Calculated properties

With r²SCAN, we obtain for Zn4SSe3 in P-43m a V/N of 21.9 Å3/atom.

With GGA-PBEsol, we obtain for YTiAg$_4$ in Cmmm a V/N of 18.5 Å3/atom.

With r²SCAN, we obtain for MgAg$_2$SnSe$_4$ in I-42m a V/N of 27.4 Å3/atom.

Calculations on 6H-SiC in P63mc (+3% biaxial strain in the (11-20) plane) with Vashishta (force field) yield a V/N of 10.7 Å3/atom. Experimentally, unstrained SiC (6-layer polytype, P63mc) has a volume of 10.36 Å³/atom (diffraction).

Calculations on V$_6$In$_2$N in Fm-3m with r²SCAN yield a V/N of 13.7 Å3/atom.

With Stillinger-Weber (force field), we obtain for Zn$_2$Cd$_4$SeTe$_5$ in P3m1 a V/N of 31.0 Å3/atom.

Calculations on rock salt yttrium nitride in Fm-3m with GGA-PBEsol yield a V/N of 14.3 Å3/atom. As measured, it has a volume of 14.50 Å³/atom (diffraction).

Calculations on NbPtGa in F-43m with r²SCAN yield a V/N of 18.2 Å3/atom.

With WC, we obtain for Na$_4$BaAs$_2$ in R-3m a V/N of 26.7 Å3/atom.

Calculations on LaScPt2 in Amm2 with r2SCAN+SOC yield a V/N of 21.9 Å3/atom.

Calculations on AgBSe2 in C2/m with r²SCAN yield a V/N of 20.4 Å3/atom.

Calculations on GaAlO$_3$ in R3m (pressure: 1 GPa) with r2SCAN+D3(BJ) yield a V/N of 9.7 Å3/atom.

Calculations on Ba$_4$PbTe$_5$ in I4/mmm with r²SCAN yield a V/N of 42.3 Å3/atom.

With GGA-PBEsol, we obtain for SnPbGe$_2$ in P3m1 a V/N of 30.1 Å3/atom.

With PET-OMat-S (machine-learned potential), we obtain for SnHg$_2$ZnTe$_4$ in P-4m2 a V/N of 37.2 Å3/atom.

With GGA-PBEsol, we obtain for Na$_2$PbCdCl$_6$ in R3 (under uniaxial strain of +1.5% in the [1-100] direction) a V/N of 26.3 Å3/atom.

With GGA-PBEsol, we obtain for Hf$_3$ZrCN$_3$ in Pmmm a V/N of 11.7 Å3/atom.

With r2SCAN+D3(BJ), we obtain for AuAlSe$_2$ in Pccm a V/N of 25.4 Å3/atom.

With r²SCAN, we obtain for Mg$_2$Ag$_2$Ga$_2$SeS$_5$ in P1 a V/N of 22.5 Å3/atom.

Calculations on Zn4As2IBr in I-4 (-0.8% biaxial strain in the (100) plane) with GGA-PBEsol yield a V/N of 25.3 Å3/atom.

With HSE, we obtain for MgZr$_2$Au$_3$ in P4/mmm a V/N of 19.0 Å3/atom.

With EAM (force field), we obtain for beta1-Cu3Al in Fm-3m (-1% biaxial strain in the (111) plane) a V/N of 13.0 Å3/atom.

Calculations on In$_4$N$_2$PAs in P3m1 with GGA-PBEsol yield a V/N of 20.6 Å3/atom.

With OFR2, we obtain for GeSi7C2 in R3m a V/N of 16.3 Å3/atom.

With MACE-MPA-0+D3(BJ) (machine-learned potential), we obtain for Ca$_6$SeS$_4$ in C2/m a V/N of 24.7 Å3/atom.

Calculations on LaYSeTe in R3m with MS2 yield a V/N of 28.3 Å3/atom.

Calculations on delta′-NbN in P63/mmc (-1.5% uniaxial strain along [1-100]) with r²SCAN yield a V/N of 10.6 Å3/atom. As measured, unstrained NbN (P63/mmc) has a volume of 10.55 Å³/atom (diffraction).

With MACE-MPA-0 (machine-learned potential), we obtain for Nb$_5$Ga in P2/m (under uniaxial strain of +1.5% in the [100] direction) a V/N of 17.7 Å3/atom.

Calculations on Cd$_4$Hg$_2$STe$_5$ in P3m1 (-2% biaxial strain parallel to (0001)) with PET-OMAD-S (machine-learned potential) yield a V/N of 32.0 Å3/atom.

Calculations on MgZn$_2$WN$_4$ in I-42m with PET-MAD-S 1.6 (machine-learned potential) yield a V/N of 12.3 Å3/atom.

With r2SCAN+rVV10, we obtain for CrFeSe$_2$ in P-4m2 (remark: not the ground state; doubtful) a V/N of 19.2 Å3/atom.

With r²SCAN, we obtain for Sr$_2$K$_2$NiO$_2$Se$_2$ in I4/mmm (remark: doubtful) a V/N of 21.1 Å3/atom.